Simulation summary

Task: estimate the HSE result for TaV3Te8 in R-3m.
Answer: calculated band gap 0.0 eV

Q: What does r²SCAN give for intermetallic IrCu7 in Fm-3m?
A: The formation energy per atom is 0.0 eV/atom.

Task: estimate the r²SCAN+rVV10 result for Cs2RbSn2Br7 in I4/mmm.
Answer: in-plane (ab) electron effective mass 0.17 m_e and electron m* (∥ c) 8.7 m_e

Task: estimate the r²SCAN result for intermetallic La5In in P-62m.
Answer: interband contribution to ε2 at 3 eV 9.7 and interband contribution to ε2 at 5 eV 4.1

Task: estimate the r²SCAN result for intermetallic ScNb in P21/m.
Answer: shortest Nb–Nb bond length 2.76 Å and shortest Sc–Sc bond length 2.98 Å

Task: estimate the r²SCAN+rVV10 result for intermetallic CaYBi in I4/mmm.
Answer: unscreened Drude plasma frequency ħω_p 2.68 eV, lowest principal unscreened plasma frequency 1.03 eV, energy of the lowest plasmon mode 12.47 eV, percentage of solar radiation absorbed by an opaque slab 64 %, visible transmittance T_vis at a film thickness of 10 nm 41 % and spectral width of the indefinite-permittivity range 0.39 eV

Q: What does r²SCAN give for calcium manganese aluminum sulfide (Ca2MnAlS5) in Cmc21?
A: The E_above_hull is 69 meV per atom, the atomization energy per atom is 4.51 eV/atom and the density is 2.86 g/cm3.

Q: What does r²SCAN give for strontium mercury fluoride (Sr4HgF10) in I4/m?
A: The formation energy per atom is -3.7 eV/atom.

Task: estimate the r²SCAN+rVV10 result for bismuth antimonide (BiSb) in Imm2.
Answer: antimony 5p occupation number per atom 3.3 and antimony 5p band centre (filled states only, Fermi level at zero) -2.70 eV

Task: estimate the r²SCAN result for intermetallic Mn2Pd8Sn in C2/m.
Answer: elastic constant C11 244 GPa, elastic constant C12 133 GPa, elastic constant C13 104 GPa, elastic constant C22 204 GPa, elastic constant C23 135 GPa and elastic constant C33 247 GPa

Task: estimate the r²SCAN+rVV10 result for CaPdBi2 in P4/nmm.
Answer: ρλ along the worst axis 56.9 ×10⁻¹⁶ Ω m²

Experiment gives LaGaO3 (Pnma) a bulk modulus of 172 GPa (isothermal equation of state from diffraction to 2.2 GPa).
Task: estimate the r²SCAN result for lanthanum gallium oxide (LaGaO3) in I4/mcm.
Answer: band-gap shift per unit pressure -1.1 meV/GPa, calculated ∂Eg/∂(ln V) 0.21 eV, calculated dE_g^dir/d ln V 0.79 eV and bulk modulus (K) 192 GPa

Q: What does r²SCAN give for Ti3Co2Pd2As4 in Pm?
A: The plasma frequency is 1.47 eV, the rms Fermi velocity ⟨v_F²⟩^(1/2) is 1.49 ×10⁵ m/s, the λ × ρ0 is 38.4 ×10⁻¹⁶ Ω m², the ħω_p,min is 1.21 eV, the highest plasma frequency ωp in any direction is 1.71 eV and the electrical resistivity times electron mean free path (ρ·λ) for transport along the best axis is 32.0 ×10⁻¹⁶ Ω m².

Task: estimate the r²SCAN result for FrAm(SO4)2 in P-1.
Answer: volume magnetization μ0M 0.31 T

Q: What does r²SCAN give for intermetallic NdPdCd2 in Cmcm?
A: The reflectance trough wavelength is 670 nm and the R at the reflectance dip is 50 %.

Q: What does r²SCAN give for intermetallic SrAu5Zn in I-4m2?
A: The formation energy per atom is -0.5 eV/atom.